DFT results

Crystal & Symmetry & Case & Functional & Average volume per atom [Å^3/atom] & expt. \\
\hline
SnPb$_3$S$_3$Se & Cm & - & GGA-PBEsol & 25.8 & - \\
ZrNbGe2Sb2 & P4mm & -2% biaxial strain in the (001) plane & r²SCAN+D3(BJ) & 19.2 & - \\
SrCuTeF & P4/nmm & - & AM05 & 20.3 & - \\
TaNbW$_{10}$ & P$\bar{1}$ & - & PET-MAD-S 1.6 (machine-learned potential) & 16.3 & - \\
Ta$_4$Cu$_2$Ni & Cmmm & - & HSE & 15.1 & - \\
MgSc2GeO6 & P-3m1 & +0.8% biaxial strain in the (0001) plane & DFT-LDA & 11.4 & - \\
YNiAuZn & R3m & +2.25% (0001) biaxial strain & HSE & 18.8 & - \\
VCr3B2 & Fmm2 & - & HISS & 9.2 & - \\
Al$_5$C$_3$N & P6$_3$mc & under uniaxial strain of +1% in the [11$\bar{2}$0] direction & r²SCAN & 11.4 & unstrained Al5C3N (P63mc): volume 11.22 Å³/atom (diffraction) \\
Mg$_3$TiAg$_4$ & P4/mmm & - & r²SCAN+D3(BJ)-ATM & 17.5 & - \\
Sr$_4$SbAs$_3$H$_4$ & Cm & - & r²SCAN & 23.5 & - \\
AlBN$_2$ & Cm & pressure: 1.5 GPa & DFT-LDA & 8.7 & - \\